First-principles data

## Ga5N2P2As (Imm2, No. 44), (100)-oriented surface, 7.3 Å thin film
r2SCAN results
theoretical band gap: 0.7 eV

## SrAu2ZnGa (I-4m2, No. 119), (100)-oriented surface, 12.9 Å thin film
r2SCAN results
⟨d_NN⟩: 2.734 Å
distance between the top and bottom atomic planes of the slab: 10.94 Å
minimum interatomic distance: 2.580 Å

## Sr2SnO4 (strontium orthostannate) (Fddd, No. 70)
PBEsol results
bulk modulus: 77 GPa
observed: Sr2SnO4 (I4/mmm): bulk modulus = 122 GPa (powder, synchrotron XRD in a diamond anvil cell)

## TlSbO4 (Cmmm, No. 65), (100)-oriented surface, 3.4 Å thin film
r2SCAN results
surface formation energy: 2.2 J/m^2